DFT results

When La2PdAuSi4 (Amm2) is calculated with r2SCAN+rVV10, the calculated band gap is 0.00 eV. When RbBe₂BO₃F₂ (R32, no. 155) (keeping the CsBe₂BO₃F₂ lattice) is calculated with HSE06@PBE, the calculated band gap is 7.44 eV. In experiments on unstrained RbBe2BO3F2 (R32), the optical gap is 8.18 eV (UV absorption edge). When MgZnSi2N4 (P21) (-4.5% uniaxial strain along [001], other dimensions held) is calculated with HSE06@PBE, the calculated smallest direct gap is 5.536 eV. When Ca₂PbBr₆ (P-3m1, no. 164) is calculated with PBE, the volume is 31.8 Å³ per atom. When ordered PbZr₀.₅Ti₀.₅O₃ (P4mm, no. 99) is calculated with LDA (remark: doubtful: it includes the strain energy of another functional's geometry), the energy relative to the Pmm2 structure is -10.94 meV/atom. When ordered In₀.₅Al₀.₅P₀.₂₅Sb₀.₂₅As₀.₅ (C2, no. 5) is calculated with PET-OMAD-S (machine-learned potential), the volume is 26.0 Å³ per atom. When WMo₂ (Fmmm, no. 69) ((100) biaxial strain, ε = +1%) is calculated with EAM (force field), the energy relative to the unstrained cell is 5.123 meV/atom and the mean in-plane stress, positive in tension is 5.156 GPa. When KCaCO3F (P-6m2) is calculated with CHGNet 0.3.0 (machine-learned potential), the volume is 14.8 Å³ per atom. Experiment gives it a volume of 14.32 Å³/atom (293 K, diffraction).